Calculated properties

compound & symmetry & system & measured & theory & remark & result \\
\hline
Mo₆PbS₈ Chevrel phase & - & - & - & DFT-PBE & doubtful: the average over energy may be far from the value at the Fermi level itself, and can even change the other way & DOS near E_F (about ±0.4 eV) 0.497 states/eV per atom \\
VTe₂ (vanadium(IV) telluride) & - & 2D sheet, with the lattice vectors of MoTe₂ & - & DFT (LDA) & doubtful & DOS near E_F (about ±0.2 eV) 0.729 states/eV per atom; DOS spin polarization near E_F -0.88 % \\
ScInN2 & P-6m2 & - & - & PET-OMat-S (machine-learned potential) & - & minimum optical phonon frequency ω_min at the Γ point (imaginary modes negative) 134.2 cm-1 \\
C₅MoNb₂Zr₂ & R-3m & (11-20) plane strained biaxially by +1.5% & - & DFT-PBE & - & DOS near E_F (about ±0.2 eV) 0.350 states/eV per atom; E_strained − E_unstrained 8.820 meV atom⁻¹; mean biaxial stress (tension positive) 7.976 GPa \\
ZnTe (zinc telluride) & F-43m & (001) plane strained biaxially by +0.8% & unstrained ZnTe (F-43m): volume 28.22 Å³/atom (diffraction) & rSCAN & - & average volume per atom 28.5 Å^3/atom \\
MoSi₈Ta₂W & C222 & - & - & MACE-MPA-0 (machine-learned potential) & - & ΔE_f -0.40 eV atom⁻¹ \\
BiCl₈Ta & P2 & - & - & DFT-PBE & - & directionally averaged hole effective mass (harmonic mean) 1.787 m0 \\
Ni2GaAs & Pmc21 & +4.5% shear strain between [010] and [001] & - & DFT-PBEsol & - & DOS near E_F (about ±0.2 eV) 0.381 states/eV per atom \\